Simulation summary

| compound | symmetry | system | theory | result | expt. |
|---|---|---|---|---|---|
| triclinic InGaAl2Sb4 | #1 | ordered P1 structure with 58% unlike-atom pairs | DFT-PBEsol | density 4.961 g/cm³; mean distance to the nearest neighbour 2.677 Å; lattice constant a 7.632 Å; lattice constant b 8.820 Å; lattice constant c 8.824 Å | - |
| tetragonal PbSnO3 | #99 | - | DFT-PBEsol | density 9.034 g/cm³; mean distance to the nearest neighbour 2.137 Å; lattice constant a 4.078 Å; lattice constant c 4.134 Å; mean distance from the Sn site to its 5 nearest neighbours 2.045 Å | PbSnO3 (phase not stated): density 8.1 g/cm³ |
| cubic SrHfO3 | #221 | - | DFT-PBE | density 7.358 g/cm³; mean distance to the nearest neighbour 2.241 Å; lattice constant a 4.139 Å; shortest distance from Hf to another atom 2.069 Å | a = 4.08 Å (perovskite, cubic perovskite cell); SrHfO3 (perovskite): density 7.74 g/cm³ (from unit-cell volume) |
| orthorhombic WV3O8 | #65 | - | DFT-PBEsol | density 6.378 g/cm³; mean distance to the nearest neighbour 1.921 Å; lattice constant a 6.467 Å; lattice constant b 6.558 Å; lattice constant c 5.706 Å; mean distance from the W site to its 6 nearest neighbours 1.941 Å | - |
| SnC5Si2 | Cm | - | DFT-PBE | density 4.457 g/cm³; mean distance to the nearest neighbour 1.738 Å; lattice constant a 5.286 Å; lattice constant b 6.173 Å; lattice constant c 5.541 Å; β of the conventional cell 104.5 ° | - |
| monoclinic Ta2TiCN2 | #8 | - | DFT-PBE | density 10.89 g/cm³; mean distance to the nearest neighbour 2.088 Å; lattice constant a 10.36 Å; lattice constant b 5.828 Å; lattice constant c 5.278 Å; β of the conventional cell 120.6 ° | - |
| hexagonal Cd2MgPb | #194 | - | DFT-PBEsol | density 7.333 g/cm³; mean distance to the nearest neighbour 2.958 Å; lattice constant a 5.167 Å; lattice constant c 8.939 Å; mean distance from the Cd site to its 11 nearest neighbours 3.268 Å | - |
| trigonal Al3GaAs4 | #156 | - | DFT-PBEsol | density 4.101 g/cm³; mean distance to the nearest neighbour 2.453 Å; lattice constant a 4.001 Å; lattice constant c 13.15 Å; mean distance from the Al site to its 4 nearest neighbours 2.456 Å | - |
| orthorhombic WMo3S8 | #25 | - | rev-vdW-DF2 | density 5.635 g/cm³; mean distance to the nearest neighbour 2.410 Å; lattice constant a 3.168 Å; lattice constant b 12.34 Å; lattice constant c 5.488 Å; mean distance from the S site to its 3 nearest neighbours 2.411 Å | - |
| trigonal NbZrTaS6 | #156 | - | DFT-PBE | density 5.698 g/cm³; mean distance to the nearest neighbour 2.541 Å; lattice constant a 4.507 Å; lattice constant c 9.234 Å; mean distance from the S site to its first shell of neighbours 2.824 Å | - |
| FeB4 | Pnnm | - | DFT-r2SCAN | density 4.623 g/cm³; mean distance to the nearest neighbour 1.755 Å; lattice constant a 4.514 Å; lattice constant b 5.254 Å; lattice constant c 3.001 Å; mean distance from the Fe site to its 12 nearest neighbours 2.135 Å | a = 4.579, b = 5.298, c = 2.999 Å (orthorhombic Pnnm, single crystal X-ray diffraction, on the paper's own axes) |
| rhombohedral SbI3 | - | - | r2SCAN+D3(BJ) | density 5.010 g/cm³; mean distance to the nearest neighbour 3.002 Å; lattice constant a 7.445 Å | density 4.92 g/cm³ (290 K), a = 7.485, c = 20.93 Å (trigonal (red), AsI3 type, 298 K, X-ray powder diffraction) |
| spinel Sc2MnSe4 | - | uniaxial strain ∥ [001]: -3% | DFT-PBEsol | density 4.673 g/cm³; mean distance to the nearest neighbour 2.528 Å; shortest distance from Sc to its first shell of neighbours 2.669 Å; longest distance from Sc to its first shell of neighbours 2.687 Å; mean transverse strain 1.198 % | - |
| orthorhombic In3GaNSb3 | #25 | - | DFT-PBEsol | density 6.035 g/cm³; mean distance to the nearest neighbour 2.536 Å; lattice constant a 4.218 Å; lattice constant b 4.280 Å; lattice constant c 12.09 Å; mean distance from the N site to its 4 nearest neighbours 2.314 Å | - |
| monoclinic AlScInN3 | #15 | ordered C2 structure with 71% unlike-atom pairs | DFT-PBEsol | density 5.874 g/cm³; mean distance to the nearest neighbour 2.122 Å; lattice constant a 5.453 Å; lattice constant b 9.317 Å; lattice constant c 5.398 Å; β of the conventional cell 109.4 ° | - |
| rhombohedral Sc2HgSe2Te2 | #160 | - | PBE+D3(BJ) | density 5.547 g/cm³; mean distance to the nearest neighbour 2.698 Å; lattice constant a 4.209 Å; lattice constant c 41.20 Å; mean distance from the Se site to its first shell of neighbours 2.675 Å | - |